Calculated properties

* SrLuCuS3 (Cmcm): r2SCAN+rVV10 shear modulus μ 31 GPa, elastic modulus 79 GPa
* triclinic Cs4In2S5 (P-1): r2SCAN+rVV10 shear modulus μ 8 GPa, elastic modulus 21 GPa
* hexagonal Ca3CoN3 (P63/m): DFT-r2SCAN bulk elastic modulus 85 GPa
* tetragonal CeAg2Si2 (I4/mmm), (112) slab: DFT-r2SCAN specific surface energy 1.19 J m-2
* chalcopyrite AgInS2: HSE06+D3 calculated band gap 1.56 eV [experimental value: band gap = 1.87 eV (tetragonal chalcopyrite)]
* tetragonal ordered Hf0.5Ti0.5N (P4/mmm), (210) slab: r2SCAN+rVV10 vacuum work function 2.76 eV
* cubic CuIr2Te4 (Fd-3m): DFT-r2SCAN bulk elastic modulus 87 GPa
* trigonal Sr2TeBr2 (P-3m1): DFT-HSE06 calculated band gap 3.75 eV
* orthorhombic Ta3O7F (Cmm2), gap: HSE06, wavelength: 450, thickness: 500: r2SCAN with independent particles and HSE06's gap, at 450 nm refractive index at 450 nm (for photon energies below the direct gap) 2.243, Δn at 450 nm (for hν < direct Eg) 0.405
* rhombohedral Pd12Cu6Te (R-3): DFT-HSE06 calculated band gap 0.00 eV
* trigonal Dy2GeBr2 (P-3m1): r2SCAN+rVV10 (remark: 4f moments left out) net magnetic moment μ 0.00 μB/atom
* monoclinic BiSb3S6 (P21/m), plane: (0 0 1), donors: 5, acceptors: 5, bias: 0.3, permittivity: 12: Kwant, on bands from HSE06 with spin-orbit coupling (remark: for an indirect gap, without phonons, with a chosen permittivity of 12) tunneling resistance-area product (RA) at zero bias 3.3 log₁₀ of Ω cm², peak tunnelling current density under forward bias -5.8 log₁₀ of A/cm²
* GdCo3Ga2 (P6/mmm): DFT-r2SCAN calculated band gap 0.00 eV
* rhombohedral ZnIn2SnO6 (R3): Boltzmann equation in r2SCAN relative coherence contribution to the lattice thermal conductivity at 300 K (BTE, r2SCAN) 4.28 %, κph anisotropy ratio (max/min, 300 K, r2SCAN-BTE) 1.05, lattice thermal conductivity along the least conductive direction at 300 K (BTE, r2SCAN) 6.77 W m-1 K-1, mean relative phonon linewidth at 300 K (BTE, r2SCAN) 2.08 %, direction-averaged lattice contribution to the thermal conductivity at 300 K from Boltzmann transport theory at the r2SCAN level 6.99 W m-1 K-1, r²SCAN κl,avg at T = 300 K and grain size d = 20 nm 2.62 W m-1 K-1
* tetragonal ZnBeTe2 (P-4m2): r2SCANh formation energy per atom -0.54 eV per atom
* tetragonal CuInSiTe4 (I-4): Boltzmann equation in r2SCAN κph anisotropy ratio (max/min, 300 K, r2SCAN-BTE) 1.48, lattice thermal conductivity along the least conductive direction at 300 K (BTE, r2SCAN) 3.60 W m-1 K-1, mean relative phonon linewidth at 300 K (r2SCAN) 1.2 %, direction-averaged lattice contribution to the thermal conductivity at 300 K from Boltzmann transport theory at the r2SCAN level 4.18 W m-1 K-1
* SrLu2O4 (Pnma), (100) surface: DFT-r2SCAN specific surface energy 1.25 J m-2
* Cd2TeSe (P-4m2): r2SCAN+rVV10 net magnetic moment μ 0.00 μB/atom
* tetragonal Mg2HgZnSe4 (I-42m): perturbation theory (r2SCAN) ε∞ (AMSET input) 5.9
* hexagonal Ti2Sn (P63/mmc), (0001) slab: r2SCAN+rVV10 specific surface energy 1.71 J m-2
* monoclinic AgFeCl5 (C2/c): r2SCAN+rVV10 V/N 26.1 A^3/atom
* cubic Ni7O8 (Fm-3m): r2SCAN+U crystal density 6.27 g/cm³, signed distance to the hull of all other phases (positive above) -15 meV atom⁻¹
* rhombohedral Ba3Lu4O9 (R3): DD-r2SCANH with spin-orbit coupling calculated band gap 6.02 eV [experimental value: band gap = 5.64 eV (powder, diffuse reflectance)]
* orthorhombic CuAsTe (Pnma): DFT-r2SCAN Ep,mid/Ep,max of the three principal plasma energies 0.93, solar absorptance of a flat surface 59 %, visible light transmission (VLT) at 200 nm film thickness 0.00 %, plasmonic quality factor −ε1/ε2 at 555 nm 0.00, R at 555 nm 40 %, polarization-dependent reflectance difference (555 nm) 2 points